DFT results

orthorhombic AlLaZn (Imm2) by HSEsol+SOC → density of states N(E) averaged over approximately EF ± 0.2 eV 0.378 states/eV per atom
hexagonal Au7Cu2 (P-62m), V_Cu (q = 0) center, 27-atom cell by DFT-r2SCAN (remark: doubtful) → density of states N(E) averaged over approximately EF ± 0.4 eV 0.307 states/eV per atom
monoclinic AgCdGaTe3 (Cm) by DFT-HSE06 → minimum nearest-neighbour distance 2.584 angstrom
SrZnIn2Sn (I4mm), (100) surface, 4.7 Å film by HSE12s → computed energy gap 0.00 eV
monoclinic Ir5SrZn7 (C2), V_Zn (q = 0) center (next to 4 Ir, 1 Sr and 5 Zn), 26-atom cell by DFT-r2SCAN → mean outward NN displacement Δr around the defect 0.004 angstrom, largest displacement of a host atom 0.421 angstrom
trigonal In6Pd2Rh(11-20) (P-3m1), 8.9 Å film by DFT-HSE06 → computed energy gap 0.00 eV
tetragonal PbSe2Sr (P4/mmm) by optB86b-vdW → computed largest energy gap near the Fermi level 0.895 eV, computed E_LUMO − E_HOMO 0.895 eV
trigonal MgPdZr (P31m), V_Mg (q = 0) center, 27-atom cell, from the pure elements by DFT-HSE06 (remark: doubtful: it includes the strain energy of another functional's geometry) → ΔEf 0.15 eV
orthorhombic iridium monosilicide(110), 8.4 Å film by DFT-HSE06 → E_vac − EF 4.87 eV; vs measured: IrSi (Pnma): work function 5.08 eV (photoemission in UHV)
tetragonal Ga2S2Te (I41md), As_Te center, 1 in 6 by SevenNet-l3i5 (machine-learned potential) → substitution energy E_sub 1.11 eV
tetragonal CdO5Zn4 (I-4m2), Bi_Cd center, 1 in 5 by DFT-HSE06 (remark: doubtful: it includes the strain energy of another functional's geometry) → substitution energy E_sub 1.66 eV
orthorhombic IrNb (Pmma), Mg_Nb center (site 2 of 2), 1 in 12 by DFT (LDA) → density of states N(E) averaged over approximately EF ± 0.4 eV 0.744 states/eV per atom
trigonal Ca2N2Sr (P-3m1) by r²SCAN+rVV10 → atomic volume 18.2 Å³/atom
monoclinic Ag2Co2Cu3(100) (C2/m), 8.5 Å film by DFT-r2SCAN → E_vac − EF 4.24 eV
NaFeO2 (Pc), F substituting for O (site 2 of 2), 1 in 16 by DFT (LDA) → computed E_LUMO − E_HOMO 0.176 eV
tetragonal NbW(001) (P4/nmm), 12.9 Å film by DFT-r2SCAN → density of states N(E) averaged over approximately EF ± 0.2 eV 1.094 states/eV per atom